BLYP run on ilmenite-type TiNiO3 finished: spin magnetic moment μ_S on the nickel atom = 1.51 Bohr magnetons; vs measured: ordered moment = 2.25 μB (for Ni)
BEEF-vdW run on iridarsenite (IrAs2) finished: E_form = -0.39 eV/atom
BLYP run on Na7Co2O6 in C2/c finished: a = 14.910 Å, lattice parameter b = 5.846 Å, cell parameter along the c axis = 10.678 Å, β angle = 104.77 °
BLYP run on B33 NiZr finished: cell volume per atom = 17.4 Å^3/atom; vs measured: volume = 16.65 Å³/atom (diffraction)
DFT (PBEsol) run on Cd4P2I3 in No. 61 finished: cell volume per atom = 28.2 Å^3/atom; vs measured: volume = 28.83 Å³/atom (diffraction)
r2SCAN0 run on Ta2Rb3AsS11 in No. 9 finished: a = 14.561 Å, lattice parameter b = 13.120 Å, cell parameter along the c axis = 9.731 Å, β angle = 98.68 °
r2SCAN+U run on Ba2YCu3O7 in Pmmm finished: B_0 = 122 GPa; vs measured: bulk modulus = 106 GPa (powder, 0 K, ultrasonic pulse-echo)
HSEsol run on hetaerolite (Mn2ZnO4) finished: theoretical band-gap energy = 3.01 eV; vs measured: band gap = 1.7 eV (spinel, p-type)
optB88-vdW run on SrSeO4 in No. 14 finished: E_form = -1.85 eV/atom; vs measured: formation enthalpy = -1143 kJ/mol (298 K)
rev-vdW-DF2 run on rock-salt CsF in Fm-3m finished: a = 6.002 Å; vs measured: a = 6.02 Å (293 K)
r2SCANh run on Pb2KCl5 in No. 14 (remark: it relaxed far from the starting structure) finished: theoretical smallest direct gap = 4.83 eV; vs measured: band gap = 4.79 eV (monoclinic)
r2SCAN+D4 run on chalcopyrite ZnGeP2 in I-42d (remark: the highest of several in any direction) finished: LO phonon frequency at Γ = 407 cm-1
r2SCAN0 run on CsPbI2Br in Pnma finished: cell volume per atom = 45.6 Å^3/atom; vs measured: CsPbI2Br (P21/m): volume = 48.16 Å³/atom (295 K, diffraction)
GLLB-SC run on vacancy-ordered double perovskite Cs2TeI6, geometry optimized at the r²SCAN+rVV10 level finished: theoretical band-gap energy = 2.18 eV; vs measured: band gap = 1.5 eV (indirect)
PBE0 run on Al2MnO4 spinel finished: theoretical band-gap energy = 5.35 eV
DFT-LDA run on rutile-type NiF2 finished: cell volume per atom = 10.3 Å^3/atom; vs measured: volume = 11.11 Å³/atom (diffraction)
MS2 run on Al6BeO10 in No. 14 finished: a = 8.912 Å, lattice parameter b = 13.807 Å, cell parameter along the c axis = 9.544 Å, β angle = 90.03 °
vdW-DF3-opt2 run on L12 Rh3Ti finished: a = 3.822 Å; vs measured: a = 3.822 Å (Cu3Au type)
revTPSS run on In2Te3 in No. 44 finished: E_form = -0.27 eV/atom; vs measured: In2Te3 (F-43m): formation enthalpy = -47.4 kcal/mol (298 K, combustion calorimetry)
PBE+U run on Fe2BP3O12 in P63/m finished: a = 8.158 Å, cell parameter along the c axis = 7.544 Å; vs measured: a = 8.035, c = 7.416 Å (hexagonal, single crystal)
BLYP run on magnetite (Fe3O4) in No. 227 finished: magnetic moment per atom = 0.57 μ_B/atom; vs measured: saturation moment per atom = 0.586 μB (approximate)
r2SCAN with independent particles and r2SCAN's gap, at long wavelengths run on MgGa2S4 in C2/c, on the r2SCAN structure finished: refraction index = 2.36, linear birefringence = 0.0610
HSE06+D3 run on alpha-Bi2O3 in No. 14 finished: Debye temperature = 253 K; vs measured: Debye temperature = 316 K (α)
PBE0 run on BiVO8Se2 in No. 14 finished: theoretical smallest direct gap = 4.76 eV